Computed values

Within SCAN, LiCo$_{2}$Si [Fm$\bar{3}$m, No. 225] (on the lattice of LiRh2Si) is found to have a computed electronic band gap of 0.00 eV.

Cu$_{3}$In$_{2}$FeS$_{6}$ [C2, No. 5] was studied in PBEsol+DMFT (remark: not the ground state), where its largest lasting magnetic moment of any d shell in the paramagnetic regime equals 3.115 μ_B and its max. instantaneous d moment equals 3.233 μ_B.

Be$_{2}$CdZn$_{2}$S$_{5}$ [R3m, No. 160] (at 4 GPa) was studied in r2SCAN meta-GGA, where its volume per atom equals 17.7 Å³/atom.

CdHg2ZnTe4 [I-4] was studied in CAM-B3LYP, where its volume per atom equals 33.8 Å³/atom.

Within DFT (PBEsol), Ba2PI [R-3m] is found to have a lowest zone-centre optic mode frequency (negative when imaginary) of 57.51 cm-1, a Tr(κ$_{L}$)/3 at 300 K of 1.627 W/(m·K), a lattice thermal conductivity κ$_{⊥}$ (normal to c) at 300 K of 1.843 W/(m·K), a lattice contribution to the c-axis thermal conductivity at 300 K of 1.194 W/(m·K) and an average lattice thermal conductivity of the isotopically pure crystal at 300 K of 1.629 W/(m·K).

Within optB88-vdW, Pb$_{3}$SiGe$_{4}$ [Amm2, No. 38] is found to have a formation energy per atom of 0.29 eV/atom.

Mg$_{2}$YRu$_{2}$ [I4/mmm, No. 139] was studied in r2SCAN meta-GGA, where its magnetic moment per atom equals 0.41 Bohr magnetons per atom.

pyroxene-type BiGaO$_{3}$ (-0.75% biaxial strain in the (010) plane) was studied in r²SCAN+D4, where its computed electronic band gap equals 2.41 eV.

TiTaZn$_{4}$ [P4/mmm, No. 123] (on the lattice of TiVZn4) was studied in r2SCAN meta-GGA, where its phonon-limited in-plane resistivity ρ$_{ab}$ at 300 K equals 8.113 micro-ohm cm, its c-axis ρ$_{e}$-ph at 300 K equals 20.94 micro-ohm cm, its electron-phonon coupling constant λ equals 0.275 and its electronic mean free path at T = 300 K equals 12.79 nm.

Cs$_{2}$Na$_{2}$Mg$_{4}$As$_{3}$P [I4mm, No. 107] (at 4 GPa) was studied in HSE12s, where its computed lowest direct band-gap energy E$_{dir}$ equals 1.784 eV.

Ca$_{2}$Fe$_{2}$OS$_{2}$F$_{2}$ [I4/mmm, No. 139] was studied in HSE06 hybrid DFT (remark: doubtful), where its computed electronic band gap equals 1.59 eV.

Cd$_{2}$Zn$_{2}$SSe$_{3}$ [Amm2, No. 38] was studied in AK13, where its orientationally averaged electronic relative permittivity ε$_{r}$,∞ equals 5.352 and its mean long-wavelength refractive index equals 2.313.

scheelite-type YAsO4 [I41/a] was studied in DFT-LDA, where its volume per atom equals 11.2 Å³/atom. In experiments on YAsO4 (I41/amd), the volume is 12.40 Å³/atom (diffraction).

BaRh [P63/mmc] was studied in HSE06 hybrid DFT, where its DOS near E$_{F}$ (about ±0.2 eV) equals 0.424 states/eV per atom, its Fermi-surface average of v$_{F}$ equals 7.170 10⁵ m/s, its arithmetic mean of the Voigt and Reuss shear moduli equals 15.91 GPa, its E$_{VRH}$ equals 43.00 GPa, its elastic tensor component C$_{11}$ equals 61.22 GPa and its elastic tensor component C$_{12}$ equals 31.63 GPa.

ScZrTi2As2 [I4mm] was studied in r2SCAN meta-GGA, where its mass density equals 5.957 g/cm³, its average nearest-neighbor distance ⟨d$_{NN}$⟩ equals 2.720 Å, its a equals 3.789 Å, its c-axis lattice parameter equals 14.82 Å and its As-site bond length averaged over the 9 nearest neighbours equals 2.750 Å.

Within DFT-LDA, Mg$_{3}$Ca [Pm$\bar{3}$m, No. 221] (remark: doubtful) is found to have a Fermi-surface average of v$_{F}$ of 7.005 10⁵ m/s.